HSE06 hybrid DFT run on Sb2Se2Te (space group R-3m) finished: computed max. energy gap near EF = 0.775 eV, computed highest occupied to lowest unoccupied eigenvalue gap = 0.775 eV
HSE06+SOC run on Cu2SiS3 (space group Cmc2_1), vanadium replacing silicon, 1-in-6 replacement (remark: doubtful) finished: computed max. energy gap near EF = 1.239 eV; vs measured: undoped Cu2SiS3 (Cc): band gap = 2.56 eV (powder)
HSE06 hybrid DFT run on RbKPtTe2 (space group Imm2) finished: computed max. energy gap near EF = 1.626 eV, computed highest occupied to lowest unoccupied eigenvalue gap = 1.626 eV
HSE06 hybrid DFT run on Ti3SeO8 (space group P1) finished: computed max. energy gap near EF = 4.021 eV, computed highest occupied to lowest unoccupied eigenvalue gap = 4.021 eV